DFT results

GGA-PBE predicts that GdCoO3 [Pnma, No. 62] has a volume of 10.7 Å³/atom.
r2SCAN+rVV10 predicts that Cu5Ti2I13 [P1, No. 1] has a volume of 30.8 Å³/atom.
r2SCAN+U predicts that Er2Cr4O15 [P-3, No. 147] has a volume of 16.8 Å³/atom.
r²SCAN predicts that Sr4GeSb4 [P-43n, No. 218] has a volume of 35.2 Å³/atom.
r2SCAN+D4 gives LiSbS2 [Pnma, No. 62] a volume of 22.0 Å³/atom.
r²SCAN gives Ti3O [R-3m] a volume of 13.4 Å³/atom. As measured, Ti3O (P-31c) has a volume of 13.72 Å³/atom (diffraction).
r2SCAN+rVV10 gives SiAs2 [P-3m1, No. 164] a volume of 22.2 Å³/atom. Experiment gives SiAs2 (Pa-3) a volume of 18.21 Å³/atom (diffraction).
r²SCAN gives FeAu(CN)3 [Aem2, No. 39] a volume of 18.3 Å³/atom.
r2SCAN+rVV10 predicts that CsAuBr2 [I4/mcm] has a volume of 36.7 Å³/atom.
r²SCAN gives GdAcIr3Ga [R3m, No. 160] a volume of 19.2 Å³/atom.
r²SCAN predicts that PaNiP [I4_1md, No. 109] has a volume of 16.7 Å³/atom.
GGA-PBE gives TiAl3-type Pd3In a volume of 16.5 Å³/atom.
r2SCAN+rVV10 predicts that CsPdF3 [I4/mcm, No. 140] (spin-restricted) has a volume of 17.0 Å³/atom.
r²SCAN gives CuZnP [F-43m, No. 216] a volume of 14.9 Å³/atom.
r²SCAN gives KCuFe2O4 [C2, No. 5] a volume of 15.9 Å³/atom.
r2SCAN+rVV10 predicts that CsAu [Pm-3m, No. 221] has a volume of 36.8 Å³/atom. As measured, it has a volume of 38.71 Å³/atom (diffraction).